Formula & Symmetry & observed & Functional & Formation enthalpy [eV per atom] \\
\hline
Sr3Pd4Sb4 & Immm & - & r2SCAN & -0.9 \\
orthorhombic ordered Ba$_{0.5}$Sr$_{0.5}$Zr$_{0.0625}$Ti$_{0.9375}$O$_3$ & Imm2, orthorhombic & - & r2SCANh & -3.5 \\
cubic YPd & Pm$\bar{3}$m, cubic & YPd (phase not stated): formation enthalpy = -190 kJ/mol (298 K, high temperature calorimetry) & r2SCAN & -0.9 \\
monoclinic Zr$_2$Se$_2$S & P2$_1$/m, monoclinic & - & r2SCAN+D4 & -1.7 \\
Y4Ga2N & I4/mmm & - & r2SCAN+rVV10 & -1.0 \\
monoclinic RhRu$_{11}$O$_{48}$ & C2, monoclinic & - & r2SCAN+rVV10 & -0.6 \\
monoclinic silver metaniobate (AgNbO$_3$) & C2/m, monoclinic & - & r2SCAN & -2.1 \\
tetragonal Zn$_2$AuGaO$_4$ & I$\bar{4}$2m, tetragonal & - & r2SCAN & -1.3 \\
tetragonal Ta$_5$Ge$_3$ & I4/mcm, tetragonal & - & r2SCAN & -0.4 \\
monoclinic Ag$_2$CdSnSeS$_3$ & Pc, monoclinic & - & r2SCAN+rVV10 & -0.4 \\
rhombohedral Th$_2$Zn$_2$Te & R$\bar{3}$m, rhombohedral & - & r2SCAN & -0.8 \\
trigonal K$_2$Fe$_2$O(BO$_3$)$_2$ & P321, trigonal & - & r2SCAN+U & -2.2 \\
orthorhombic Lu$_2$Ir$_3$B$_6$ & Cmmm, orthorhombic & - & r2SCAN & -0.7 \\
SiBr2F2 & C2/c & - & r2SCAN+rVV10 & -2.1 \\
triclinic Cd$_{15}$Be$_8$TaO$_{24}$ & P1, triclinic & - & r2SCAN & -1.8 \\
tetragonal NdBi$_3$ & I4/mmm, tetragonal & - & r2SCAN+rVV10 & -0.5 \\
OsCu72Si23 & P-6m2 & - & r2SCAN & 0.0 \\
orthorhombic CaZnO$_2$ & Pnma, orthorhombic & - & r2SCAN & -2.4 \\
orthorhombic Pt$_2$HfSi & Pnma, orthorhombic & - & r2SCAN & -1.1 \\
SrLa7Cu4Sn4O24 & Pm & - & r2SCAN & -2.5 \\
monoclinic Ba$_2$Ag$_2$Te$_3$ & C2/m, monoclinic & - & SCAN & -1.2 \\
tetragonal Ti$_7$Bi & I4/mmm, tetragonal & - & r2SCAN+rVV10 & -0.1 \\
monoclinic Mn$_2$Te$_3$O$_8$ & C2/c, monoclinic & - & r2SCAN & -1.4 \\
beta′-AgZn & Pm$\bar{3}$m, cubic & formation enthalpy = -13 kJ/mol & revTPSS & -0.1 \\